Simulation summary

Q: What does PET-MAD-S 1.6 (machine-learned potential) give for KRb3N4F2 (Cm)?
A: The transverse speed of sound in a polycrystal is 1.889 km/s and the elastic Debye temperature is 228.7 K.

Q: What does LDA give for ZnTe (P6_3/mmc)?
A: The volume is 22.0 Å³ per atom.
Experimentally, ZnTe (F-43m) has a volume of 28.22 Å³/atom (diffraction).

Task: estimate the HSE06 result for Ga3AlP2Sb2 (Cmm2) (+1.5% uniaxial strain along [001]).
Answer: calculated band gap 0.91 eV

Q: What does LDA give for KRbBr2 (Fm-3m)?
A: The static permittivity is 7.6.

Q: What does vdW-DF3-opt2 give for CaBi2O4 (R-3m)?
A: The mean electron mass is 1.64 electron masses.

Q: What does WC give for Tl2SiCl6 (Fm-3m)?
A: The calculated smallest direct gap is 2.821 eV.

Task: estimate the PET-OMAD-S (machine-learned potential) result for Bi4LuYLi6 (C2/m).
Answer: lowest optical phonon at the zone centre (negative if imaginary) 34.13 cm⁻¹

Task: estimate the r²SCAN result for Ga2Al3N5 (R3m) (-2.4% biaxial strain in the (0001) plane).
Answer: lowest optical phonon at the zone centre (negative if imaginary) 101.5 cm⁻¹, mean lattice thermal conductivity at 300 K 157.7 W/(m K), lattice thermal conductivity across the c axis at 300 K 191.6 W/(m K) and mean lattice thermal conductivity at 300 K with a single isotope of each element 171.0 W/(m K)

Task: estimate the PET-OMat-S (machine-learned potential) result for Ga2In3P4Sb (R3m).
Answer: lowest optical phonon at the zone centre (negative if imaginary) 28.94 cm⁻¹

Q: What does HISS give for Mn3HgS2Te2 (Cm)?
A: The net moment is 0.00 μB per atom.

Task: estimate the HSE06 result for Sn3C (R-3m).
Answer: calculated band gap 0.00 eV

Task: estimate the revTPSS result for VZrHf2N2 (Pm) (cell parameters taken from Hf2TiVN2).
Answer: density of states within about 0.2 eV of the Fermi level 0.427 states/eV per atom